We ran r2SCAN+rVV10, with faces that a learned potential relaxed and DFT didn't on Sr3Ni2Ga9 (space group Immm) and found that its formation energy of a 5 nm nanoparticle from MLIP-relaxed slabs (no DFT relaxation) is -0.288 eV per atom.
When an interstitial Ni atom in t-Te is calculated with r2SCAN+rVV10, against HSE06's band edges, the donor energy level below the bottom of the conduction band is 0.57 eV and the ionisation energy of the defect's deepest level with respect to the closer band edge is 0.04 eV.
We ran RPA on RPBE's orbitals, for r2SCAN+rVV10's lowest face on MgCN<sub>2</sub> (space group R-3m) and found that its surface energy γ (RPA) is 0.58 J/m².
We ran r2SCAN on Zr<sub>3</sub>GeO (space group Cmcm) (face: (0 1 0)) and found that its minimum surface energy among terminations of the (010) plane is 1.58 J/m².
We ran RPBE on a La<sub>2</sub>FeSn<sub>4</sub>(001) slab (space group Amm2) (remark: on the second side of (001), next to Fe, La and Sn) and found that its RPBE energy of N<sub>2</sub> fragments coadsorbed on neighboring sites is 0.28 eV.
We ran HSEsol on HgAu2SnTe2Se2 (space group C2) and found that its heat of formation is -0.2 eV per atom.
We ran LDA on tetragonal Pt<sub>2</sub>Si and found that its modulus of elasticity in shear is 78 GPa and its Young's modulus E is 211 GPa.
We ran DD-r2SCANH with spin-orbit coupling on Rb<sub>2</sub>Nb<sub>3</sub>F<sub>9</sub> (space group C2/m) and found that its computed energy gap is 3.8 eV.
When Bi<sub>11</sub>NiF<sub>36</sub> (space group C2) is calculated with PBEsol, the maximum local moment m<sub>max</sub> is 1.90 μ_B, the spontaneous magnetization is 0.00 T and the ferromagnetic stabilization energy relative to the lowest competing magnetic order is -3 meV per magnetic atom.
When NiTe (space group R-3m) is calculated with r2SCAN+rVV10, the energy barrier for interlayer sliding is 10.34 meV Å⁻² and the interlayer slip barrier (harder-to-shear interface if there are two) is 10.34 meV Å⁻².
When a beta-HfNBr(0001) slab is calculated with r2SCAN+rVV10, the semi-local DFT electron affinity (EA) is 4.25 eV and the VBM depth below vacuum (semi-local functional) is 6.35 eV.
When Co<sub>5</sub>O<sub>8</sub> (space group F-43m) is calculated with r2SCAN, the magnetic moment is 0.4 Bohr magnetons per atom.
When ScMo (space group P4/nmm) is calculated with PBEsol, the V/N is 19 A^3/atom.
When Fe<sub>15</sub>Ir (space group Pm-3m) is calculated with r2SCAN, the maximum local moment m<sub>max</sub> is 2.86 μ_B, the spontaneous magnetization is 2.49 T, the spin polarization ratio at the Fermi energy (absolute value) is 63 % and the ferromagnetic stabilization energy relative to the lowest competing magnetic order is 152 meV per magnetic atom.
We ran BEEF-vdW, on RPBE's structures on a Pd<sub>5</sub>InAs(112) slab (space group P4/mmm) and found that its E<sub>ads</sub>(H) from BEEF-vdW is -0.35 eV, its E<sub>ads</sub>(O) from BEEF-vdW is 1.31 eV and its BEEF-vdW adsorption energy of H relative to that of O is -1.66 eV.
When Cu3AsSe2S2 (space group C2) is calculated with HSE06, the computed energy gap is 0.2 eV.
When rhombohedral Sb<sub>2</sub>Te<sub>3</sub> (space group R-3m) is calculated with r2SCAN+rVV10, the V/N is 33 A^3/atom. Experimentally, it has a volume of 31.97 Å³/atom (302 K, diffraction).
When a Ca<sub>3</sub>Ga<sub>3</sub>N<sub>5</sub>(100) slab (space group P-1) is calculated with r2SCAN, the surface energy is 1.1 J/m².
When a neutral Ge vacancy in MnGe2Se4 (space group Pnma) (Ge-rich) is calculated with r2SCAN, the formation enthalpy is 0.9 eV.
When interstitial Li in GeSe2 (space group Fdd2) is calculated with the study of a defect (r2SCAN, against HSE06's band edges, with one trapped carrier's self-interaction removed), the E<sub>form</sub> (mid-gap Fermi level, growth conditions favoring the defect) is 0.11 eV and the energy to form the interstitial from its elemental reservoir at a mid-gap Fermi level is -1.91 eV.
We ran r2SCAN on YSb15O24 (space group Pm) and found that its V/N is 18 A^3/atom.
We ran r2SCAN on Ti<sub>3</sub>GaN (space group Cmcm) and found that its volumetric mass density is 5.57 g cm⁻³, its formation energy with respect to competing phases is -63 meV atom⁻¹, its cohesive energy per atom is 5.50 eV per atom and its density of states at the Fermi energy is 0.56 per eV per atom.
When a Ba<sub>2</sub>AlGe<sub>2</sub>(110) slab (space group Ibam) is calculated with r2SCAN, the surface energy is 0.5 J/m².
When the (100) surface of Tb3Au3Ga8 (space group Immm) is calculated with r2SCAN, the surface energy is 1.0 J/m².
We ran r2SCAN+rVV10 on an ordered MgTe<sub>0.75</sub>Se<sub>0.25</sub>(230) slab (space group Pmn2<sub>1</sub>) and found that its surface energy is 0.5 J/m².
When a Li<sub>2</sub>BaZn(0001) slab (space group R3m) is calculated with RPBE (remark: relaxed again to a volume 9% larger than its try's), the RPBE-calculated hydrogen adsorption energy ΔE_H* is -0.473 eV, the CO adsorption energy using the revised PBE functional of Hammer, Hansen and Nørskov is -0.90 eV and the ΔE(*H) − ΔE(*CO) (GGA-RPBE) is 0.43 eV.
We ran r2SCAN on Gd<sub>2</sub>LuNi<sub>9</sub> (space group R-3m) and found that its B<sub>0</sub> is 143 GPa.
When Nb<sub>6</sub>OsPt (space group Pm-3) is calculated with r2SCAN, the V/N is 17 A^3/atom.
When Ta<sub>3</sub>W<sub>2</sub>Os (space group Cmmm) is calculated with r2SCAN, the modulus of elasticity in shear is 121 GPa and the Young's modulus E is 317 GPa.
When Sr<sub>2</sub>Rh<sub>3</sub>Zn (space group R-3m) is calculated with r2SCAN+rVV10, the magnetic moment is 0.0 Bohr magnetons per atom.
When the (001) surface of V3PdCu (space group I4mm) is calculated with r2SCAN, the ΔE<sub>ads</sub> of undissociated H<sub>2</sub>O at the r²SCAN level is -0.47 eV.
When Ag<sub>2</sub>HgGeTe<sub>2</sub>S<sub>2</sub> (space group C2) is calculated with r2SCAN, the heat of formation is -0.2 eV per atom.